DFT results

According to PET-OMat-S (machine-learned potential), SnMn₃ (Fm-3m) (remark: not the ground state) has a V/N of 13.8 Å^3/atom. When SnMn3 (P63/mmc) is measured, the volume is 15.77 Å³/atom (diffraction). At the HSE06 level, Sr4AsBr5 (C2/m) shows a theoretical band gap Eg of 2.69 eV. According to BEEF-vdW, In3Ga3AsSb5 (Pmm2) has a DOS near EF (about ±0.4 eV) of 0.403 states/eV per atom. At the HSE06 level, Bi₂SbS₄ (Imma) shows a V/N of 26.3 Å^3/atom. At the B3PW91 level, Fr₂Sb₃ (Fmmm) (remark: doubtful) shows a theoretical band gap Eg of 0.96 eV. At the PBEsol level, Ni8Zr5Ti3 (I4/mmm) (+0.75% shear strain between [100] and [001]) shows a DOS near EF (about ±0.4 eV) of 1.138 states/eV per atom, a total energy per atom referenced to zero strain of 0.086 meV per atom and a σ_shear of 0.248 GPa. At the LDA level, AlSCl (R3m) shows a bulk modulus of 33 GPa. At the r²SCAN level, Ni₂Rh₅Mn (I4/mmm) shows a unit-cell edge length a of 3.760 Å, a c of 14.75 Å, a calculated density of 10.94 g/cm3 and an avg. NN distance rNN of 2.586 Å. According to PBEsol, Cr₂YGe₂ (I4/mmm) (at 7.5 GPa) has a DOS near EF (about ±0.2 eV) of 0.477 states/eV per atom and a maximum local spin moment of 1.768 μB. According to rev-vdW-DF2, tungsten sulfide selenide (WSeS) (Imm2) has a ΔE relative to the C2/m ordered structure (65% unlike pairs) of -0.091 meV per atom. According to vdW-DF3-opt2, simple cubic elemental bismuth (Pm-3m) has a theoretical band gap Eg of 0.00 eV. In the lab, Bi (phase not stated) shows a band gap of 0.8 eV (monolayer, planar honeycomb bonded to SiC(0001), topologically nontrivial gap). At the HSE06 level, GaZnAgPd (F-43m) shows a heat of formation of -0.38 eV per atom.